Simulation summary

formula & symmetry & system & theory & volume per atom [Å^3/atom] & expt. \\
\hline
AgSbTe3 & C2/m & - & r2SCAN+rVV10 & 29.4 & - \\
cubic BaB$_{8}$ & Im-3m, cubic & - & r2SCAN & 11.3 & - \\
monoclinic In$_{4}$BeZn$_{2}$Te$_{9}$ & C2, monoclinic & - & r2SCAN+rVV10 & 32.2 & - \\
monoclinic Al$_{2}$Ga$_{2}$Mn$_{2}$Te$_{7}$Se & Pm, monoclinic & - & r2SCAN+rVV10 & 30.4 & - \\
Ce1 Mn1 Ni4 & F-43m & - & r2SCAN & 13.8 & - \\
triclinic VLiNa$_{2}$O$_{4}$ & P-1, triclinic & - & r2SCAN & 13.5 & - \\
rhombohedral OsTi$_{4}$La$_{5}$O$_{18}$ & R3, rhombohedral & - & r2SCAN+U & 12.5 & - \\
CrRuTe3 & P-6m2 & - & r2SCAN+rVV10 & 24.5 & - \\
tetragonal In$_{3}$SbS$_{4}$ & I-42d, tetragonal & - & r2SCAN+rVV10 & 25.3 & - \\
MgGe2Se5 & Cc & - & r2SCAN+rVV10 & 27.7 & - \\
La2Pd3Pb5 & Cmc21 & - & r2SCAN & 25.0 & - \\
tetragonal Ru$_{2}$Fe$_{8}$Ba$_{5}$As$_{10}$ & I4/m, tetragonal & - & r2SCAN & 21.2 & - \\
Te2S6 & Fddd & no spin & r2SCAN+rVV10 & 29.2 & - \\
monoclinic zirconia (ZrO$_{2}$) & C2/m, monoclinic & - & r2SCAN & 15.6 & ZrO2 (P21/c): volume = 11.73 Å³/atom (298 K, diffraction) \\
monoclinic Mo$_{2}$HfO$_{5}$ & P2$_{1}$/c, monoclinic & - & r2SCAN & 11.5 & - \\
MnFeHfN3 & Pc & - & r2SCAN & 11.8 & - \\
orthorhombic MgNiO$_{4}$B & Pnma, orthorhombic & - & r2SCAN+U & 9.2 & - \\
monoclinic Al$_{2}$BiO$_{5}$ & P2$_{1}$, monoclinic & - & r2SCAN+rVV10 & 11.1 & - \\
trigonal Sn$_{3}$Au$_{2}$Mn & P3m1, trigonal & - & r2SCAN & 24.5 & - \\
rhombohedral Ti$_{2}$Se$_{3}$ & R-3, rhombohedral & - & r2SCAN & 22.4 & - \\
rhombohedral CoHgS$_{2}$ & R3m, rhombohedral & - & r2SCAN & 21.7 & - \\
orthorhombic NbZrSi$_{2}$ & Pmc2$_{1}$, orthorhombic & - & r2SCAN & 16.4 & - \\
triclinic TaPmBr$_{8}$ & P-1, triclinic & - & r2SCAN+rVV10 & 37.6 & - \\
monoclinic YCoB$_{2}$O$_{6}$ & P2/c, monoclinic & - & r2SCAN+U & 10.4 & - \\
orthorhombic RuAuO$_{2}$ & Pmn2$_{1}$, orthorhombic & - & r2SCAN & 12.5 & - \\
orthorhombic SnFeNiMgSe$_{4}$ & Pmmn, orthorhombic & - & r2SCAN+rVV10 & 21.7 & - \\
orthorhombic Pd$_{2}$Co$_{2}$Te & Fdd2, orthorhombic & - & PBEsol & 14.4 & - \\
Cu3Zn3In & P4/nmm & - & r2SCAN & 14.4 & - \\
cubic Ta$_{3}$Sb$_{4}$ & I-43d, cubic & - & r2SCAN+rVV10 & 21.4 & - \\
monoclinic Pt$_{2}$BaO$_{5}$ & C2/m, monoclinic & - & r2SCAN & 14.0 & - \\
monoclinic Ga$_{2}$MnSi$_{3}$ & P2$_{1}$/c, monoclinic & - & r2SCAN & 14.3 & - \\
monoclinic yttrium orthovanadate (YVO$_{4}$) & P2$_{1}$/c, monoclinic & - & r2SCAN & 12.4 & YVO4 (I41/amd): volume = 13.28 Å³/atom (diffraction) \\